GGA-PBE predicts that RuNiCu2 (Cm) (-1% biaxial strain in the (100) plane) has a longest distance from Ni to its first shell of neighbours of 2.663 Å and a strain normal to the (100) plane of 0.748 %.

GGA-PBE gives ZrWSi (P3m1) a bulk modulus of 148 GPa.

GGA-PBE gives NiAl5 (C2/m) a density of states within about 0.2 eV of the Fermi level of 0.385 states/eV per atom.

When NaH (Fm-3m) is measured, the volume is 14.53 Å³/atom (diffraction). GGA-PBEsol predicts that rock-salt NaH has a volume of 13.7 Å³ per atom.

r²SCAN gives Cd2Zn4S3Te3 (Cm) a volume of 25.7 Å³ per atom.

HSE06@PBE predicts that an atomically thin sheet of MgSnS2 (uniaxially strained by +2% along a shortest lattice vector) (remark: doubtful) has an ionization energy of 6.61 eV.

r²SCAN gives Ba2ZrTiO6 (P4/mmm) (uniaxially strained by -1.5% along [110]) a lattice constant a of 4.097 Å, a lattice constant c of 8.198 Å, a density of 6.151 g/cm³, a mean distance to the nearest neighbour of 2.177 Å, a shortest distance from Zr to its first shell of neighbours of 2.049 Å and a longest distance from Zr to its first shell of neighbours of 2.147 Å.

GW (G₀W₀@PBE) predicts that MgInGaSnN4 (Pm) has a computed smallest direct gap of 1.177 eV.

GGA-PBEsol predicts that Fe2CoPtB4 (Pm) has a density of states within about 0.2 eV of the Fermi level of 0.519 states/eV per atom, a spin polarisation near the Fermi level of -50.29 % and a largest spin moment on one atom of 1.067 μB.

GGA-PBEsol gives MgLaLuO4 (I4mm) (P = 9 GPa) an electron effective mass of 0.52 electron masses.

r²SCAN gives Na3VP2O8 (C2/c) a magnetic moment of 0.14 μB per atom.

HSE03 predicts that YSc4AlN6 (Cm) has a computed smallest direct gap of 1.262 eV.

RPBE gives Na3AgS2 (Ibam) ((001) plane strained biaxially by +0.5%) an energy relative to the unstrained cell of 0.183 meV/atom and a mean in-plane stress, positive in tension of 0.231 GPa.

PET-MAD-S 1.6 (machine-learned potential) predicts that Ga2NP (P-4m2) (uniaxially strained by -3.6% along [100]) has an energy relative to the unstrained cell of 11.91 meV/atom and a uniaxial stress, positive in tension of -6.648 GPa.

HSE06@PBE gives In6TeSe2S3 (Cm) (-1.2% uniaxial strain along [100]) a computed smallest direct gap of 1.081 eV.

r2SCAN+rVV10 gives TaSnPt2Se8 (P2/m) a computed band gap of 0.00 eV.